| Crystal | Space group | Case | lab value | Theory | Remark | Result |
|---|---|---|---|---|---|---|
| ordered Mg0.5Cd0.5Cl2 | - | nanosheet | - | PBEsol | - | calculated band gap 4.30 eV |
| MoSSe | P3m1, trigonal | -3% isotropic strain within the (0001) plane | MoSSe (P3m1): a = 3.25 Å (film, 1 layer, 13 K, STM height profile) | PBE+D3(BJ) | - | lattice parameter along the a axis 3.113 Å; cell parameter along the c axis 25.07 Å; calculated density 6.532 g/cc; average nearest-neighbor distance 2.435 Å; shortest Se–neighbor distance in the first coordination shell 2.499 Å; largest Se–ligand distance in the first coordination shell 2.506 Å |
| AlCu | R-3m, rhombohedral | +1% isotropic strain within the (10-10) plane | - | r2SCAN | doubtful | average band velocity magnitude at EF 8.000 10⁵ m/s |
| t-Te | - | -1.5% isotropic strain within the (10-10) plane | unstrained Te (P3221): highest zone-centre phonon 142 cm⁻¹ (Raman) | PET-MAD-S 1.6+D3(BJ) (machine-learned potential) | without LO-TO splitting | highest optical phonon frequency at Γ 138 cm^-1 |
| hexagonal Cl3La | - | - | static permittivity 8.02 (hexagonal, single crystal, in the basal plane, 82 K, IR reststrahlen reflection fit) | PBE | - | ε(0) 10.2 |
| HfNb3N4 | Imm2 | +3% biaxial strain in the (100) plane | - | LDA | - | mean density of states in a window of roughly ±0.2 eV centred on EF 0.362 states/eV per atom |
| B2CaFe2O6 | I4/mcm, tetragonal | - | - | r2SCAN | - | net spin moment 0.00 Bohr magnetons per atom |
| Ga4MnO7 | Cmcm, orthorhombic | - | - | PBE+U | - | net spin moment 0.42 Bohr magnetons per atom |
| beta-O7Si2Y2 | C2/m, monoclinic | uniaxial [010] strain of +1% | - | PBEsol | - | elastic strain energy 0.390 meV per atom; uniaxial tensile stress (negative in compression) 0.930 GPa |
| half-Heusler AuMgSn | - | under an applied pressure of 6 GPa | - | r2SCAN | - | calculated band gap 0.00 eV |
| Ni3Al4 | C2/m | -1% uniaxial strain along [001] | - | PBE | - | average volume per atom 14.5 Å³/atom |
| Mo6PbS4Se4 | P-1, triclinic | - | - | GFN1-xTB (tight binding) | - | G_Hill 27.46 GPa; Hill Young's modulus EH 72.30 GPa |
| AuK2P | Cmcm, orthorhombic | - | - | PBE+D3 | - | E_form -0.45 eV atom⁻¹ |
| AgAl3 | P4/mmm | -2% biaxial strain in the (001) plane | - | EAM (force field) | - | elastic strain energy 4.530 meV per atom; average in-plane stress (σxx + σyy)/2 (tensile > 0) -2.218 GPa |
| NTiW | Cm, monoclinic | - | - | rev-vdW-DF2 | - | mean density of states in a window of roughly ±0.2 eV centred on EF 0.370 states/eV per atom |
| ordered W0.5Mo0.5O3 | Cmm2, orthorhombic | - | - | HSE06 | - | calculated band gap 2.22 eV |
| ordered Hf0.25Ti0.75Si2 | Amm2, orthorhombic | -1% isotropic strain within the (100) plane | - | LDA | - | calculated band gap 0.00 eV |
| zinc-blende AsGa | F-43m, cubic | - | highest zone-centre phonon 269 cm⁻¹ (far-infrared ellipsometry) | GFN1-xTB (tight binding) | without LO-TO splitting | highest optical phonon frequency at Γ 213 cm^-1 |
| B2 MnNi | Pm-3m, cubic | - | - | r2SCAN | - | net spin moment 2.33 Bohr magnetons per atom |
| tetragonal O3SnSr | I4/mcm, tetragonal | - | O3SnSr (orthorhombic, Pnma): density 6.56 g/cm³ (powder, X-ray density) | PBE | - | lattice parameter along the a axis 5.738 Å; cell parameter along the c axis 8.352 Å; calculated density 6.144 g/cc; average nearest-neighbor distance 2.188 Å; d_min(Sn–any atom) 2.083 Å |
| ordered Sc0.25In0.5Ga0.25N | Cm, monoclinic | - | - | GLLB-SC | - | calculated band gap 2.05 eV |
| F6K2MnNi | R3m, rhombohedral | - | - | PBE+U | - | average volume per atom 15.4 Å³/atom |
| CdI2-type Se2Sn | - | uniaxial [11-20] strain of +0.75% | - | PET-OMat-S+D3(BJ) (machine-learned potential) | - | lowest optical phonon frequency at Γ (imaginary shown as negative) 120.7 cm^-1 |
| LaO6SbSrZn | F-43m, cubic | - | - | PBEsol+U | - | lowest optical phonon frequency at Γ (imaginary shown as negative) -222.6 cm^-1 |
| HfMoO5 | C2/m, monoclinic | - | - | PBEsol | - | average volume per atom 14.1 Å³/atom |
| zinc-blende CdTe | - | +1.2% isotropic strain within the (001) plane | unstrained CdTe (F-43m): highest zone-centre phonon 141 cm⁻¹ (Raman scattering) | bond-order (force field) | without LO-TO splitting | highest optical phonon frequency at Γ 183 cm^-1 |
| Co3FeMnNi3 | P-4m2, tetragonal | -1% isotropic strain within the (001) plane | - | MEAM (force field) | - | average volume per atom 11.2 Å³/atom |
| IInLiP | R3m, rhombohedral | under an applied pressure of 1 GPa | - | GLLB-SC | - | effective mass of electrons 0.41 m0 |
| WMo | Cmmm | - | - | PBE | without LO-TO splitting | highest optical phonon frequency at Γ 244 cm^-1 |
| ordered CoGe0.125Si0.875 | Cm, monoclinic | - | - | PBEsol | - | E_form -0.57 eV atom⁻¹ |
| ordered AlP0.5As0.5 | R3m, rhombohedral | +2.4% (0001) biaxial strain, out-of-plane dimension fixed | - | PET-OMat-S+D3(BJ) (machine-learned potential) | - | elastic strain energy 14.63 meV per atom; average in-plane stress (σxx + σyy)/2 (tensile > 0) 4.299 GPa |
| PSc | Fm-3m, cubic | - | volume 18.74 Å³/atom (diffraction) | PET-OMat-S (machine-learned potential) | - | average volume per atom 18.8 Å³/atom |